First-principles data

VO2 (Pnma)
functional: PET-OMat-S (machine-learned potential)
remark: doubtful: it relaxed to a cell whose proportions differ from the given one's by over 8%
volume per atom: 17 Å^3/atom
lab value: VO2 (P21/c): volume 9.79 Å³/atom (diffraction)